crystal  symmetry  lab value  functional  remark  formation energy from the elements [eV atom⁻¹]
Y211  No. 62  formation enthalpy = -2656 kJ/mol (orthorhombic Pnma, 298 K, dissolution calorimetry)  revPBE+D3  -  -2.7
galaxite (manganese aluminum oxide)  -  formation enthalpy = -501.4 kcal/mol (spinel, 298 K)  r2SCAN+D3  D3 may have made this false  -3.0
C14 Laves phase Fe₂Ta  -  formation enthalpy = -0.199 eV/atom (298 K)  rVV10  -  -0.2
GeIr  No. 62  formation enthalpy = -66.21 kJ/mol (direct synthesis calorimetry)  rVV10  -  -0.2
GaZr₂  No. 140  formation enthalpy = -160.2 kJ/mol (powder, high-temperature direct synthesis calorimetry)  optB86b-vdW  -  -0.5
tetraindium tritelluride  No. 58  formation enthalpy = -235.5 kJ/mol (powder, 298.15 K, bomb calorimetry of the reaction with Te to InTe)  revPBE+D3  -  -0.2
lacunar spinel GaMo₄S₈  No. 216  -  B3LYP  -  -0.9
triclinic silver dimolybdate  -  -  HSE06+D3  -  -1.4